Simulation summary

[AM05] ordered Ga0.5Al0.5Sb (space group Cm, monoclinic), -1% biaxial strain in the (001) plane: density of electronic states g(E) within roughly 0.2 eV on either side of the Fermi level = 0.386 states/eV per atom, energy relative to the unstrained structure = 1.649 meV/atom, half-trace of the in-plane stress tensor (compression negative) = -1.210 GPa
[DFT-PBE] Cu1 O6 Sr2 Te1 (space group Fm-3m, cubic) (remark: doubtful: a missing or small moment may come from starting with too little spin, or none): density of electronic states g(E) within roughly 0.2 eV on either side of the Fermi level = 0.356 states/eV per atom
[DFT (LDA)] SrCuP (space group P63/mmc): density of electronic states g(E) within roughly 0.2 eV on either side of the Fermi level = 0.126 states/eV per atom
[RPBE] As1 C1 Na1 Ti2 (space group P4mm, tetragonal) (remark: doubtful): density of electronic states g(E) within roughly 0.2 eV on either side of the Fermi level = 0.440 states/eV per atom
[DFT-PBE] As1 Sb3 (space group Cm, monoclinic) (remark: doubtful): density of electronic states g(E) within roughly 0.2 eV on either side of the Fermi level = 0.089 states/eV per atom
[DFT-PBEsol] ReMoO6 (space group P4mm), on the lattice of WMoO6: density of electronic states g(E) within roughly 0.2 eV on either side of the Fermi level = 0.197 states/eV per atom
[DFT (r2SCAN)] Hf2 Si4 Ti1 Zr1 (space group Pm, monoclinic), +1.5% shear strain between [010] and [001]: density of electronic states g(E) within roughly 0.2 eV on either side of the Fermi level = 0.235 states/eV per atom
[DFT (r2SCAN)] Ag5 As1 Br2 (space group R-3m, rhombohedral), at 1 GPa: density of electronic states g(E) within roughly 0.2 eV on either side of the Fermi level = 0.175 states/eV per atom
[DFT-PBEsol] B2 C1 Si1 Zn1 (space group Pmn2_1, orthorhombic): density of electronic states g(E) within roughly 0.2 eV on either side of the Fermi level = 0.112 states/eV per atom
[DFT (r2SCAN)] TaNbW2 (space group F-43m): density of electronic states g(E) within roughly 0.2 eV on either side of the Fermi level = 0.703 states/eV per atom, mean Fermi velocity ⟨v_F⟩ = 6.815 10⁵ m/s
[DFT (LDA)] C3 Ge5 (space group Cm, monoclinic): density of electronic states g(E) within roughly 0.2 eV on either side of the Fermi level = 0.119 states/eV per atom
[DFT (r2SCAN)] Al6 Cu1 Mo1 Ru1 (space group I4mm, tetragonal): density of electronic states g(E) within roughly 0.2 eV on either side of the Fermi level = 0.386 states/eV per atom
[DFT-PBEsol] CrVN2 (space group I4mm): density of electronic states g(E) within roughly 0.2 eV on either side of the Fermi level = 0.481 states/eV per atom, mean Fermi velocity ⟨v_F⟩ = 3.815 10⁵ m/s
[DFT-PBEsol] InGaSb2 (space group P63mc), at 2 GPa: density of electronic states g(E) within roughly 0.2 eV on either side of the Fermi level = 0.485 states/eV per atom
[DFT (LDA)] Cl2 Mo1 P2 Ta1 (space group P-6m2, hexagonal), at 2 GPa: density of electronic states g(E) within roughly 0.2 eV on either side of the Fermi level = 0.641 states/eV per atom
[PW91] GeSc2Se2Te2 (space group R3m): density of electronic states g(E) within roughly 0.2 eV on either side of the Fermi level = 0.838 states/eV per atom
[r²SCAN+D3(BJ)] Al1 B3 N3 Sb1 (space group Pmm2, orthorhombic): density of electronic states g(E) within roughly 0.2 eV on either side of the Fermi level = 0.107 states/eV per atom
[SCAN] PdSi (space group Pm-3m): density of electronic states g(E) within roughly 0.2 eV on either side of the Fermi level = 0.297 states/eV per atom
[DFT-PBEsol] Pt2Si (space group P63/mmc), on the lattice of Ni2Si: density of electronic states g(E) within roughly 0.2 eV on either side of the Fermi level = 0.346 states/eV per atom
[DFT-PBE] Co1 Ir2 (space group P-3m1, trigonal), +3% biaxial strain in the (0001) plane, other dimensions held: density of electronic states g(E) within roughly 0.2 eV on either side of the Fermi level = 1.238 states/eV per atom, mean Fermi velocity ⟨v_F⟩ = 4.039 10⁵ m/s, spin polarisation of the electronic states near the Fermi level = -21.06 %, largest single-site spin moment (m_max) = 1.632 Bohr magnetons, energy relative to the unstrained structure = 51.25 meV/atom, half-trace of the in-plane stress tensor (compression negative) = 18.83 GPa
[DFT (LDA)] Ga1 Sb1 (space group Pm-3m, cubic): density of electronic states g(E) within roughly 0.2 eV on either side of the Fermi level = 0.517 states/eV per atom
[DFT (r2SCAN)] Cu1 Fe6 Pt1 (space group P4/mmm, tetragonal), on the lattice of Fe6PtAu: density of electronic states g(E) within roughly 0.2 eV on either side of the Fermi level = 0.887 states/eV per atom, spin polarisation of the electronic states near the Fermi level = -70.70 %, largest single-site spin moment (m_max) = 3.108 Bohr magnetons
[DFT-PBE] MnCuPtGa (space group F-43m): density of electronic states g(E) within roughly 0.2 eV on either side of the Fermi level = 0.477 states/eV per atom, mean Fermi velocity ⟨v_F⟩ = 5.963 10⁵ m/s, spin polarisation of the electronic states near the Fermi level = -24.72 %, largest single-site spin moment (m_max) = 3.617 Bohr magnetons
[DFT-PBEsol] Nb2 Se5 (space group I4/mmm, tetragonal), at 2 GPa: density of electronic states g(E) within roughly 0.2 eV on either side of the Fermi level = 0.506 states/eV per atom
[DFT (r2SCAN)] Mo1 N1 Si1 W1 (space group Pmm2, orthorhombic): density of electronic states g(E) within roughly 0.2 eV on either side of the Fermi level = 0.415 states/eV per atom, mean Fermi velocity ⟨v_F⟩ = 3.729 10⁵ m/s
[DFT-PBE] Pt9 Re1 (space group P-6m2, hexagonal): density of electronic states g(E) within roughly 0.2 eV on either side of the Fermi level = 1.459 states/eV per atom
[TPSS] W2Re (space group Fmmm): density of electronic states g(E) within roughly 0.2 eV on either side of the Fermi level = 0.744 states/eV per atom, mean Fermi velocity ⟨v_F⟩ = 6.788 10⁵ m/s
[DFT (r2SCAN)] Bi1 Sb1 Te3 (space group R3m, rhombohedral), at 2 GPa (remark: doubtful: the k-mesh, or the interpolation on it, may be too coarse): density of electronic states g(E) within roughly 0.2 eV on either side of the Fermi level = 0.420 states/eV per atom
[DFT (r2SCAN)] CuIn4 (space group I4/mmm), +3% uniaxial strain along [100]: density of electronic states g(E) within roughly 0.2 eV on either side of the Fermi level = 0.379 states/eV per atom
[DFT-PBEsol] TiNbSi2 (space group Immm), +1% biaxial strain in the (001) plane: density of electronic states g(E) within roughly 0.2 eV on either side of the Fermi level = 0.476 states/eV per atom, mean Fermi velocity ⟨v_F⟩ = 5.430 10⁵ m/s, energy relative to the unstrained structure = 1.633 meV/atom, half-trace of the in-plane stress tensor (compression negative) = 1.825 GPa
[DFT-PBEsol] B2 Zr1 (space group P6/mmm, hexagonal), on the lattice of TaB2: density of electronic states g(E) within roughly 0.2 eV on either side of the Fermi level = 0.099 states/eV per atom, shear modulus (VRH average) = 313.8 GPa, Young's modulus (Voigt–Reuss–Hill average) = 736.8 GPa, elastic stiffness coefficient c11 = 772.6 GPa, elastic stiffness coefficient c12 = 112.0 GPa, elastic stiffness coefficient c13 = 242.7 GPa; vs experimental value: unstrained B2 Zr1 (P6/mmm): shear modulus 225 GPa (ceramic), Young's modulus 525 GPa (298 K, polycrystal average from single-crystal elastic constants), C12 56.9 GPa (single crystal, 300 K); unstrained B2 Zr1 (hexagonal, P6/mmm): C11 568 GPa, C13 121 GPa
[r²SCAN+rVV10] 1T-NbSe2: density of electronic states g(E) within roughly 0.2 eV on either side of the Fermi level = 0.595 states/eV per atom, mean Fermi velocity ⟨v_F⟩ = 4.573 10⁵ m/s